At the r²SCAN level, In1 N3 Sc1 Y1 in Imm2 (in the YScGaN₃ lattice) shows a calculated minimum direct energy gap of 2.156 eV. According to HSE, a 2D sheet of Bi1 Cl4 Cu1 has a calculated minimum direct energy gap of 2.318 eV. At the PBE0@PBE level, Ca2SSe in P-6m2 shows a calculated minimum direct energy gap of 4.378 eV. According to GW (G0W0 from PBE), Hf1 S1 Se1 in P3m1 (biaxially strained by +2% in the (0001) plane) has a calculated minimum direct energy gap of 2.542 eV. According to optB88-vdW, H2 K1 O3 P1 S1 in Cm (under biaxial strain of +1% in the (010) plane, other dimensions fixed) has a calculated minimum direct energy gap of 4.574 eV. According to GFN1-xTB (tight binding), TiO₂ (titanium dioxide) in P3₁21 (-0.8% [11̄00] uniaxial strain) has a calculated minimum direct energy gap of 3.199 eV. In the lab, unstrained TiO2 (anatase, I41/amd) shows a smallest direct gap of 3.98 eV (experiment quoted from earlier work). At the GLLB-SC level, ordered Cd₀.₅Zn₀.₅S in P4̄m2 (uniaxial strain ∥ [110]: +2%, transverse dimensions constant) shows a calculated minimum direct energy gap of 2.819 eV. At the DFT-LDA level, Ge1 N4 Si2 in R3m shows a calculated minimum direct energy gap of 2.498 eV. At the HSE06@PBE level, RbHSO₄ (rubidium hydrogen sulfate) in P2₁/c (in the CsHSO₄ lattice) shows a calculated minimum direct energy gap of 7.123 eV. At the HSE level, F1 Hf1 N1 in F4̄3m (-1.2% [111] uniaxial strain) shows a calculated minimum direct energy gap of 5.569 eV. According to GGA-PBE, tetragonal silver gallium sulfide (under biaxial strain of +2% in the (001) plane, other dimensions fixed) has a calculated minimum direct energy gap of 0.837 eV. In experiments on unstrained AgGaS2 (chalcopyrite, I-42d), the band gap is 2.6 eV (direct, approximate). At the AM05 level, ordered Ge₀.₂₅Si₀.₇₅O₂ in P3 (biaxially strained by +1.2% in the (0001) plane) shows a calculated minimum direct energy gap of 4.582 eV. According to HSE, As1 Bi1 Na6 in P6̄m2 has a calculated minimum direct energy gap of 0.217 eV. According to GW (G0W0 from LDA), ordered Hf₀.₅Zr₀.₅O₂ in P4̄m2 (biaxially strained by +1.6% in the (001) plane) has a calculated minimum direct energy gap of 5.874 eV. According to GGA-PBEsol, ordered PbHf₀.₅Ti₀.₅O₃ in Fm3̄m (biaxially strained by +0.75% in the (001) plane) has a calculated minimum direct energy gap of 2.368 eV. At the GGA-PBEsol level, Ca1 Mg1 O4 Zn2 in P4̄2m shows a calculated minimum direct energy gap of 1.902 eV.